Simulation summary

Task: estimate the revPBE+D3(BJ) result for aluminum monophosphide (space group R-3m) (at 12 GPa) (remark: doubtful).
Answer: hole effective mass m_h* harmonically averaged over directions 0.427 mₑ

Task: estimate the rev-vdW-DF2 result for MoW3Te8 (space group Imm2) (ε_[001] = -0.75%, uniaxial).
Answer: longest Te–neighbour distance in the first coordination sphere 2.737 Å and strain averaged over the two transverse directions 0.139 %

Task: estimate the rev-vdW-DF2 result for FeNiCl4 (space group C2/m) (uniaxial strain ∥ [010]: +1.6%, transverse dimensions constant).
Answer: largest atomic spin magnetic moment 3.549 Bohr magnetons, energy difference ΔE with respect to the unstrained lattice 0.867 meV per atom and stress along the uniaxial loading direction (positive for tension) 1.271 GPa

Q: What does CHGNet 0.3.0 (machine-learned potential) give for SnSi2 (space group P3m1) (ε_biax = -1.2% in the (0001) plane) (remark: doubtful: it relaxed to a cell whose proportions differ from the given one's by over 8%)?
A: The energy difference ΔE with respect to the unstrained lattice is 1.722 meV per atom and the half-trace of the in-plane stress tensor (compression negative) is -0.835 GPa.

Q: What does GGA-PBE give for Na3BrI2 (space group P-3m1)?
A: The volume per atom is 32.1 Å^3/atom.

Task: estimate the LDA result for elemental iron (space group Im-3m) (initial structure: BCC).
Answer: electronic DOS in a window of about ±0.2 eV centered on the Fermi energy 1.044 states/eV per atom, mean Fermi velocity ⟨v_F⟩ 4.201 10⁵ m/s, shear modulus (VRH average) 118.8 GPa, Young's modulus (Voigt–Reuss–Hill average) 308.6 GPa, elastic tensor component C11 363.1 GPa and elastic tensor component C12 200.6 GPa
Experimentally, it has a shear modulus of 78 GPa (polycrystal, 300 K), a Young's modulus of 200 GPa (bcc, 298 K), a C11 of 241 GPa (α, 298 K) and a C12 of 141 GPa (α, single crystal).

Q: What does GGA-PBE give for Fe3Pt2Mn3 (space group P-4m2) (remark: not the ground state)?
A: The volume per atom is 13.7 Å^3/atom.

Task: estimate the PET-OMat-S (machine-learned potential) result for PtNi3GeSi (space group P3m1).
Answer: volume per atom 12.3 Å^3/atom